Calculated properties

Within LDA, monoclinic Ag$_4$Li$_2$MgZn [C2/m] is found to have a calculated band gap of 0.00 eV.
Within PBE+D3, monoclinic BaSSe (0 1 0) [Cc] (4.9 Å thick film) is found to have a calculated band gap of 1.56 eV.
Within HSE06@PBE, a slab model of the (11$\bar{2}$0) surface of CdTe$_2$Zn (roughly 9 Å in thickness, a {110} face of the cubic parent, outermost tellurium substituted with sulfur) is found to have a calculated band gap of 2.15 eV.
Within r2SCAN+D4, wurtzite CdTe [P6$_3$mc] is found to have a calculated band gap of 1.20 eV. As measured, CdTe (P63mc) has a band gap of 1.47 eV (film, UV-Vis absorption).
tetragonal HfSe$_4$Zr [I$\bar{4}$m2] was studied in LDA, where its calculated band gap equals 0.00 eV.
orthorhombic ClInO [Pmmn] was studied in PBE+D3, where its calculated band gap equals 2.36 eV.
Within HSE06@PBE, B1 ClLi is found to have a calculated band gap of 7.88 eV. Experimentally, it has a band gap of 9.4 eV (NaCl structure).
chalcopyrite AgAlTe$_2$ (1 1 0) (6.6 Å thick film) was studied in LDA, where its calculated band gap equals 0.60 eV. In the lab, bulk AgAlTe2 (chalcopyrite, I-42d) shows a band gap of 2.2 eV.
Within r2SCANh, monoclinic As$_3$GaIn$_5$Sb$_3$ [Cm] is found to have a calculated band gap of 0.36 eV.
A (001) film of TiGe2 (about 11 Å thick) was studied in PBE, where its calculated band gap equals 0.00 eV.
Within HSE06@PBE, rhombohedral PbSeSnTe (11$\bar{2}$0) [R3m] (6.6 Å thick film) is found to have a calculated band gap of 0.69 eV.
BaHCl [P4/nmm] was studied in rSCAN, where its calculated band gap equals 3.81 eV.